Simulation summary

ordered W0.5Mo0.5O3 [Cmm2] by PBE (remark: doubtful) => calculated direct gap E_g,dir 1.161 eV
ordered Sn0.375Ge0.625 [Cm] by PBEsol => heat of formation 0.09 eV per atom
K2ClBr [R-3m], +0.75% biaxial strain in the (0001) plane by PBE => E(ε) − E(0) 0.285 meV/atom, ⟨σ_∥⟩ (tension positive) 0.173 GPa
GaAl2P3 [I-4m2], -2% biaxial strain in the (100) plane by GW (G₀W₀@PBEsol) => calculated bandgap energy 1.93 eV
lanthanum tantalate [P-4m2] by LDA => cell volume per atom 12.0 Å^3/atom; vs experiment: LaTaO4 (Cmc21): volume = 13.61 Å³/atom (diffraction)
Ni11Ge2Se4 [P4mm], (001)-plane biaxial strain: +1.2% by LDA => D(E) averaged from about 0.4 eV below to about 0.4 eV above E_F 0.724 states/eV per atom
rhodium(III) sulfide [R-3c], external pressure of 1.5 GPa by r2SCAN => lowest zone-centre optic mode frequency (negative when imaginary) 160.4 cm-1
ordered In0.5Al0.5N [P3m1], +2.25% strain along [1-100], no Poisson relaxation by PBEsol => calculated bandgap energy 0.85 eV; vs experiment: In0.5Al0.5N (alloy, wurtzite, P63mc): optical gap = 2.56 eV (film, sputtered on sapphire, degenerate n-type 10^20-10^21 cm-3, Burstein-Moss shifted)